With GGA-PBEsol, we obtain for LiAuGa2 [Fm-3m, #225] (on the lattice of LiIrGa2) an elastic constant C44 of 69.33 GPa and a Poisson's ratio (Hill average) of 0.426.
With Stillinger-Weber (force field), we obtain for HgZnSe2 [P3m1, #156] an elastic constant C44 of 17.40 GPa, a Poisson's ratio (Hill average) of 0.331, a longitudinal speed of sound in a polycrystal of 3.573 km/s, a transverse speed of sound in a polycrystal of 1.797 km/s and an elastic Debye temperature of 204.4 K.
With PET-OMat-S (machine-learned potential), we obtain for wurtzite AlN [P63mc] an elastic constant C44 of 110.5 GPa, a Poisson's ratio (Hill average) of 0.233, a Vickers hardness (empirical estimate) of 18.59 GPa, a longitudinal speed of sound in a polycrystal of 10.51 km/s, a transverse speed of sound in a polycrystal of 6.202 km/s and an elastic Debye temperature of 930.4 K. In experiments on AlN (P63mc), the C44 is 125 GPa, the Poisson's ratio is 0.25 (ceramic, 298 K), the Knoop hardness is 1230 kgf/mm² (100 g load), the longitudinal speed of sound is 10.4 km/s, the transverse speed of sound is 6333 m/s (wurtzite) and the Debye temperature is 950 K (wurtzite, 0 K, calorimetric).
Calculations on Au [I4/mmm, #139] with PET-OMat-S (machine-learned potential) (remark: doubtful: it relaxed to a cell whose proportions differ from the given one's by over 8%) yield an elastic constant C44 of 36.44 GPa and a Poisson's ratio (Hill average) of 0.454. When Au (Fm-3m) is measured, the Poisson's ratio is 0.44 (293 K).
With GGA-PBEsol, we obtain for beta-LiAl an elastic constant C44 of 57.29 GPa, a melting point of 848.5 K, a Poisson's ratio (Hill average) of 0.214, a longitudinal speed of sound in a polycrystal of 7.368 km/s, a transverse speed of sound in a polycrystal of 4.445 km/s and an elastic Debye temperature of 583.3 K. As measured, it has a melting point of 973 K.
Calculations on LiGaS2 [R3m, #160] with GGA-PBE yield an elastic constant C44 of 7.00 GPa, a shear modulus (Hill average) of 14.63 GPa, a Young's modulus (Hill average) of 40.30 GPa, a Poisson's ratio (Hill average) of 0.377, a longitudinal speed of sound in a polycrystal of 4.833 km/s and a transverse speed of sound in a polycrystal of 2.147 km/s.
With PET-OMat-S (machine-learned potential), we obtain for ZnSe [P4_2/mnm, #136] an elastic constant C44 of 20.52 GPa, a Poisson's ratio (Hill average) of 0.333, a longitudinal speed of sound in a polycrystal of 4.010 km/s, a transverse speed of sound in a polycrystal of 2.007 km/s and an elastic Debye temperature of 229.7 K. As measured, ZnSe (F-43m) has a longitudinal speed of sound of 4.37 km/s, a transverse speed of sound of 2.46 km/s and a Debye temperature of 271 K (calorimetric, extrapolated to 0 K). As measured, ZnSe (sphalerite, F-43m) has a Poisson's ratio of 0.28 (CVD material).
With GGA-PBE, we obtain for B2 CuZn an elastic constant C44 of 83.32 GPa and a Poisson's ratio (Hill average) of 0.367. Experiment gives CuZn (Pm-3m) a C44 of 82.4 GPa (bcc, single crystal, ordered) and a Poisson's ratio of 0.356 (298 K, adiabatic, Hill average of single-crystal elastic constants, ultrasonic).
With SevenNet-l3i5 (machine-learned potential), we obtain for Cd4Ga2O7 [P6_3/mmc, #194] an elastic constant C44 of 15.73 GPa and a Poisson's ratio (Hill average) of 0.451.
Calculations on EuGa3Al [I4mm, #107] with SevenNet-0 (machine-learned potential) yield an elastic constant C44 of 9.22 GPa.
Calculations on PbGe7 [P3m1] with GFN1-xTB (tight binding) yield an elastic constant C44 of 21.45 GPa.
With SevenNet-l3i5 (machine-learned potential), we obtain for ScInO3 [R3c, #161] an elastic constant C44 of 66.21 GPa.